crystal	symmetry	case	theory	remark	result	experiment
Ga2AlPAs2	I-4m2	-	PET-OMAD-S (machine-learned potential)	-	formation enthalpy -0.37 eV atom⁻¹	-
TiSiC2	P3m1	(11-20) face, 6.5 Å thick film	HSE06	-	theoretical lowest direct band-gap energy E_dir 1.656 eV	-
LaCu2Pt3	Cmmm	-	r²SCAN	-	near-Fermi-level density of states (DOS, window half-width ≈ 0.4 eV) 0.399 states/eV per atom; alloy formation enthalpy from the P6/mmm parent compounds LaCu5 and LaPt5 -148.6 meV/atom	-
ScBiSb2Se6	-	Mn substituting for Sc in a sheet, 1 in 4	r²SCAN	doubtful	CBM depth below vacuum 5.75 eV	-
TaNb2N3	P-6m2	neutral Nb-on-Ta antisite (Nb(Ta)), 24-atom cell, μi = μi(pure element)	LDA	-	defect formation enthalpy ΔHf -0.03 eV	-
GaAl2N3	Cm	neutral vacancy on the Al sublattice (V(Al)) (site 4 of 4), supercell of 36 atoms	PBEsol	-	theoretical widest band gap in the vicinity of the Fermi level 2.437 eV; theoretical ε(lowest unoccupied) − ε(highest occupied) 0.274 eV	GaAl2N3 (alloy, P63mc): band gap = 4.87 eV (film, optical transmittance and reflectance)
MgZr2O5	Cmcm	-	rigid-ion Morse (force field)	-	Voigt–Reuss–Hill shear modulus 68.69 GPa; isotropic Young's modulus in the Voigt–Reuss–Hill (VRH) scheme 180.5 GPa	-
In4GaP5	Imm2	-	PBEsol	-	formation enthalpy -0.23 eV atom⁻¹	-